DFT results

At the PET-MAD-S 1.6 (machine-learned potential) level, YSc (P6̄m2, hexagonal) (+2.4% biaxial strain in the (0001) plane, other dimensions held) (remark: without LO-TO splitting) shows a top optical phonon of 163 cm-1.

At the MACE-MPA-0 (machine-learned potential) level, Cu₂AgAl (Fm3̄m, cubic) (remark: without LO-TO splitting) shows a top optical phonon of 229 cm-1.

According to DFT (r2SCAN), wurtzite BP (at 7.5 GPa) (remark: without LO-TO splitting) has a top optical phonon of 849 cm-1. Measurements on BP (zinc blende, F-43m) at ambient pressure find a highest zone-centre phonon of 794 cm⁻¹ (300 K, Raman scattering).

At the Stillinger-Weber (force field) level, Hg5Se2Te3 (R3m) (remark: without LO-TO splitting) shows a top optical phonon of 206 cm-1.

At the PET-OMAD-S+D3(BJ) (machine-learned potential) level, MoSSe (P6̄m2, hexagonal) (at 2 GPa) (remark: without LO-TO splitting) shows a top optical phonon of 457 cm-1. Experiment gives MoSSe (Janus 2H-type monolayer, P3m1) a highest zone-centre phonon of 441 cm⁻¹ (monolayer, 298 K, Raman).

At the PET-MAD-S 1.6 (machine-learned potential) level, Ge₂Si (I4̄m2, tetragonal) (+1% biaxial strain in the (110) plane) (remark: without LO-TO splitting) shows a top optical phonon of 394 cm-1.

At the SevenNet-l3i5 (machine-learned potential) level, 2H-InAs (-2.4% biaxial strain in the (11-20) plane) (remark: without LO-TO splitting) shows a top optical phonon of 207 cm-1. As measured, InAs (P63mc) has a highest zone-centre phonon of 217.2 cm⁻¹ (nanostructure, 78 K, Raman scattering).

According to MACE-MPA-0 (machine-learned potential), Mg₄GeSiO₈ (I4̄, tetragonal) (remark: without LO-TO splitting) has a top optical phonon of 846 cm-1.

According to PET-OMat-S (machine-learned potential), ordered Pt₂Ge₀.₅Si₀.₅ (P6̄m2, hexagonal) (remark: without LO-TO splitting) has a top optical phonon of 329 cm-1.

According to SevenNet-l3i5 (machine-learned potential), β-LiAl (Fd-3m) (-1.5% biaxial strain in the (001) plane) (remark: without LO-TO splitting) has a top optical phonon of 384 cm-1.

At the DFT (PBEsol) level, Li₄AgF₅ (C2/m, monoclinic) (remark: without LO-TO splitting) shows a top optical phonon of 538 cm-1.

According to GFN1-xTB (tight binding), Al5P3As2 (R3m) (remark: without LO-TO splitting) has a top optical phonon of 426 cm-1.

At the DFT (LDA) level, ordered Si₀.₅Ge₀.₅ (P3̄m1, trigonal) (remark: without LO-TO splitting) shows a top optical phonon of 492 cm-1. As measured, Si0.5Ge0.5 (diamond-type random alloy, Fd-3m) has a highest zone-centre phonon of 490 cm⁻¹ (film, 300 K, Raman scattering).

According to DFT (PBE), alpha-quartz GeO2 (P3221) (remark: without LO-TO splitting) has a top optical phonon of 882 cm-1. Experimentally, GeO2 (P3221) has a highest zone-centre phonon of 960 cm⁻¹ (Raman).

At the PET-MAD-S 1.6 (machine-learned potential) level, MgScS₂I (I4̄m2, tetragonal) (on the lattice of MgScSe2I) (remark: without LO-TO splitting) shows a top optical phonon of 301 cm-1.

According to PET-OMat-S (machine-learned potential), TiTa₃Co₈ (P4̄m2, tetragonal) (remark: without LO-TO splitting) has a top optical phonon of 359 cm-1.